Computed values

formula	space group	system	functional	result	experimental value
Sn2SiGe5C2	Cm, monoclinic	biaxial ε∥ = +2%, (001) plane	DFT-r2SCAN	average volume per atom 20 Å³/atom	-
Bi2AlS4I	C2/m, monoclinic	-	DFT-HSE06	lowest photon energy hν with α ≥ 10 μm⁻¹ 2.994 eV; reflectivity at 589 nm 28.16 %; index of refraction at 589 nm 3.261; imaginary refractive index (589 nm) 0.018; index of refraction at 193 nm 1.294; imaginary refractive index (193 nm) 1.715	-
SbInSeTe2	R3m	-	DFT (LDA)	formation energy per atom -0.3 eV/atom	-
M'-type yttrium orthotantalate	-	under +3.6% shear between [010] and [001]	optB88-vdW	calculated smallest valence-to-conduction band gap at the same k-point 4.493 eV	unstrained YTaO4 (C2/c): band gap 5.0 eV (transmittance)